DFT results

1. K2PtSb2 (Cmcm), (100) surface, 10.3 Å film: HISS (remark: doubtful: the cells may differ in a second way, such as a distortion that only some of them made, so their differences needn't come from the stated change) calculated band gap 0.18 eV
2. NbVO5 (P21/m), (010) surface, 9.2 Å film: r2SCAN+D3(BJ) calculated band gap 1.68 eV
3. SrZn2 (P63/mmc), (11-20) surface, 8.7 Å film: r2SCAN+D3(BJ) calculated band gap 0.00 eV
4. Mo1 N3 Y1(100) slab (Ama2), 3.7 Å thick layer: DFT-HSE06 calculated band gap 2.38 eV
5. Mo1 Nb2 V1 (Fm-3m): DFT-PBEsol calculated band gap 0.00 eV
6. Co3 Ga4 (C2/m): r2SCAN+rVV10 calculated band gap 0.00 eV
7. Ni1 Pt1 S4 (P2/m): HSE06+D3(BJ) calculated band gap 0.00 eV
8. Ge1 O6 Ti2 (P42/mnm): HISS calculated band gap 3.81 eV
9. Ga3 Ge2 Ru1 Y3(10-10) slab (P-62m), 11.9 Å thick layer: WC calculated band gap 0.00 eV
10. La2 Ni1 Y1(110) slab (Pnma), 8.6 Å thick layer: DFT-HSE06 calculated band gap 0.00 eV
11. As1 Ga1 In2 P2 (I-4m2): DFT-HSE06 calculated band gap 1.19 eV
12. Ba3 La1 O4(100) slab (I4/mmm), 13.4 Å thick layer: DFT-HSE06 calculated band gap 0.00 eV
13. Cd3 Mg2 S4 Se1 (R3m): HSE12s calculated band gap 2.21 eV
14. SrCuO4 (P-1), (001) surface, 6.1 Å film: HISS calculated band gap 0.00 eV
15. As1 Li1 S1 Se1(010) slab (Cm), 7.9 Å thick layer: DFT-HSE06 calculated band gap 1.23 eV
16. F4 K1 O2 Os1 Rb1 (Cm): DD-RSH-CAM calculated band gap 6.40 eV
17. S1 Sb1 Sc1 (P4/nmm): LAK calculated band gap 0.00 eV
18. K1 O2 Y1 (P63/mmc): DFT-PBEsol calculated band gap 4.11 eV
19. B1 La1 S3 (P21/m): DFT-HSE06 calculated band gap 2.28 eV [experiment: B1 La1 S3 (Pna21): band gap 3.18 eV]
20. Cd2 Hg1 Mg1 Te4(11-20) slab (R3m), 4.6 Å thick layer: WC calculated band gap 2.22 eV
21. Ag2 Ge1 Te3 (Cmc21): r2SCAN+D3(BJ)-ATM calculated band gap 0.32 eV [experiment: Ag2 Ge1 Te3 (phase not stated): band gap 0.25 eV (thermal gap, transport)]
22. Nb5 Ta2(0001) slab (R-3m), 13.3 Å thick layer: mBEEF calculated band gap 0.00 eV
23. KPrTe2 (R-3m), (11-20) surface, 4.6 Å film: HSEsol calculated band gap 2.77 eV
24. FrRb4H5 (Immm): HISS calculated band gap 3.89 eV
25. As4 Nb5 Pd4, slab model of the (110) surface, approximately 7 Å thick, with Ni on the outermost Pd sites: DFT-HSE06 calculated band gap 0.00 eV
26. Ag2 Ca2 Ge2 La1, slab model of the (11-20) surface, approximately 11 Å thick, indexed in the ordered unit cell, with Cu on the outermost Ag sites: DFT-HSE06 calculated band gap 0.00 eV
27. FeSbS (P21/c): DFT-r2SCAN calculated band gap 0.82 eV
28. LaScO3 (R-3): DFT-r2SCAN calculated band gap 4.47 eV [experiment: LaScO3 (Pnma): band gap 6.0 eV (onset of optical conductivity)]
29. Ba1 C1 F1(010) slab (C2/m), 8.7 Å thick layer: PBEsol+D3 calculated band gap 3.09 eV
30. Hg1 Mg2 S3(010) slab (Fdd2), 12.1 Å thick layer: DFT-PBEsol calculated band gap 2.05 eV
31. Mg4Sb2N (I4/mmm): DFT-HSE06 calculated band gap 0.00 eV
32. In1 Ni1 O3(11-20) slab (R3c), 7.8 Å thick layer: DFT-HSE06 calculated band gap 1.15 eV